According to evGW0@r2SCAN, Au at the Ta position (Au<sub>Ta</sub>) in M'-YTaO<sub>4</sub> [P2/c, #13] (1 in 4) has a theoretical largest spacing between adjacent energy levels near the Fermi level of 4.092 eV and a theoretical electronic gap between occupied and empty levels of 4.092 eV. In experiments on YTaO4 (P2/c), the optical gap is 5.1 eV (at an unstated temperature, from absorption and luminescence, on a powder).
According to rMS-RPBEl, Bi substituting for Mg in MgY2Te4 [I41/amd] (1 in 4) has a theoretical largest spacing between adjacent energy levels near the Fermi level of 0.746 eV and a theoretical electronic gap between occupied and empty levels of 0.000 eV.
At the hybrid DFT (HSE06) level, YAgSn<sub>2</sub>Se<sub>4</sub> [P2/m, #10] shows a theoretical largest spacing between adjacent energy levels near the Fermi level of 0.959 eV and a theoretical electronic gap between occupied and empty levels of 0.959 eV.
According to DFT (r2SCAN), Ge at the P position (Ge<sub>P</sub>) (next to 4 In) in In<sub>4</sub>AlP<sub>2</sub>As<sub>3</sub> [Imm2, #44] (1 in 6) has a theoretical largest spacing between adjacent energy levels near the Fermi level of 0.651 eV and a theoretical electronic gap between occupied and empty levels of 0.000 eV.
According to hybrid DFT (HSE06), Sc<sub>4</sub>InAlN<sub>6</sub> [P3m1, #156] has a theoretical largest spacing between adjacent energy levels near the Fermi level of 1.666 eV and a theoretical electronic gap between occupied and empty levels of 1.666 eV.
At the hybrid DFT (HSE06) level, Si at the P position (Si<sub>P</sub>) (site 3 of 4) in In<sub>7</sub>P<sub>4</sub>As<sub>2</sub>Sb [Cm, #8] (1 in 12) shows a theoretical largest spacing between adjacent energy levels near the Fermi level of 0.207 eV and a theoretical electronic gap between occupied and empty levels of 0.000 eV.
At the hybrid DFT (HSE06) level, SrCa8Sb6 [R-3] shows a theoretical largest spacing between adjacent energy levels near the Fermi level of 1.098 eV and a theoretical electronic gap between occupied and empty levels of 1.098 eV.
According to hybrid DFT (HSE06), Al at the vanadium position (Al<sub>V</sub>) in palmierite-type Sr<sub>3</sub>V<sub>2</sub>O<sub>8</sub> (25% Al) (remark: doubtful: the cell's symmetry or starting geometry may have kept it from a lower structure) has a theoretical largest spacing between adjacent energy levels near the Fermi level of 3.171 eV, a theoretical electronic gap between occupied and empty levels of 0.883 eV and a largest local magnetic moment (spin contribution) of 0.544 μB. Measurements on undoped Sr3V2O8 (R-3m) find an optical gap of 3.75 eV (powder, diffuse reflectance edge).
At the DFT (r2SCAN) level, a neutral Br antisite on the Bi site (Br<sub>Bi</sub>) in Sr<sub>4</sub>BiTe<sub>2</sub>Br [I4/mmm, #139] (32-atom cell) shows a theoretical largest spacing between adjacent energy levels near the Fermi level of 1.305 eV and a theoretical electronic gap between occupied and empty levels of 0.000 eV.
According to DD-PBE0, Y2TaNbO8 [P1] has a theoretical largest spacing between adjacent energy levels near the Fermi level of 5.829 eV and a theoretical electronic gap between occupied and empty levels of 5.829 eV.
At the TASK level, B at the Ga position (B<sub>Ga</sub>) (5-fold site) in Ga<sub>2</sub>GeO<sub>5</sub> [Pnnm, #58] (1 in 8) shows a theoretical largest spacing between adjacent energy levels near the Fermi level of 4.313 eV and a theoretical electronic gap between occupied and empty levels of 4.313 eV.
According to hybrid DFT (HSE06), a neutral Ga-on-P antisite (site 2 of 5) in In2Ga6P7As [Cm] (32-atom cell) has a theoretical largest spacing between adjacent energy levels near the Fermi level of 0.666 eV and a theoretical electronic gap between occupied and empty levels of 0.000 eV.